Calculated properties

compound, space group, functional, mean atomic volume [Å3/atom], measured
silver, -, PBE+D3(BJ), 16.9, volume 16.87 Å³/atom (diffraction)
CsNiCl3, P63/mmc, MACE-MPA-0+D3(BJ) (machine-learned potential), 26.8, "volume 25.93 Å³/atom (100 K, diffraction)"
NiPdGeSi, Pmm2, DFT (PBEsol), 13.4, -
stishovite (silica), -, SevenNet-l3i5+D3(BJ) (machine-learned potential), 7.9, "volume 7.77 Å³/atom (300 K, diffraction)"